Task: estimate the PBEsol result for Li4WO4 (I4/m) (-1.5% uniaxial strain along [100], other dimensions held).
Answer: mean distance to the closest neighbouring atom 1.896 Å, minimum first-shell distance around Li 1.891 Å and longest Li–neighbour distance in the first coordination sphere 2.044 Å

Q: What does r2SCAN give for Ni6BSi2 (P-62m)?
A: The density of states at the Fermi energy is 0.430 states/eV per atom.

Q: What does r2SCAN give for TiSi₂O₆ (C2, monoclinic) (uniaxial strain ε = -2% along [010]) (remark: doubtful)?
A: The me* is 7.58 m0.

In experiments on WO3 (P21/c), the volume is 13.24 Å³/atom (diffraction).
Task: estimate the LDA result for tungstia (Cmcm, orthorhombic).
Answer: volume per atom 15 Å³/atom